Q: What does PET-OMat-S (machine-learned potential) give for AlNiFeTi [F-43m, cubic] (+1.5% (001) biaxial strain)?
A: The cell volume per atom is 12.7 Å³/atom.

Q: What does SevenNet-0 (machine-learned potential) give for BiBa2SbO6 [R-3, rhombohedral]?
A: The cell volume per atom is 16.3 Å³/atom.
Experiment gives BiBa2SbO6 (R-3) a volume of 15.66 Å³/atom (diffraction).

Q: What does HSE12s give for Sc2La4O9 [Cm, monoclinic] (remark: doubtful: the cell and its end members may not have kept one structure)?
A: The mixing energy relative to Sc2O3 and La2O3 in the C2/m structure is 58.95 meV per atom.

Q: What does HSE06 give for La4Ba2SO7 [R3m, rhombohedral] ((0001) in-plane biaxial strain of +4.5%, no out-of-plane cell relaxation) (remark: without LO-TO splitting)?
A: The maximum zone-center phonon frequency (no LO-TO splitting) is 440 cm-1.

Q: What does DD-RSH-CAM give for CoVSi [F-43m, cubic] (+1.6% (001) biaxial strain)?
A: The computed direct gap Eg,dir is 1.406 eV.

Q: What does GLLB-SC give for cubic double perovskite NbAlSr2O6 (+1% (110) biaxial strain)?
A: The computed bandgap energy is 5.35 eV.

Q: What does HSE06 give for Ag2Ba2Se3 [C2/m, monoclinic]?
A: The enthalpy of formation is -1.38 eV/atom.

Q: What does MACE-MPA-0 (machine-learned potential) give for PbHf3Ba4O12 [P4/mmm, tetragonal]?
A: The K0 is 138 GPa.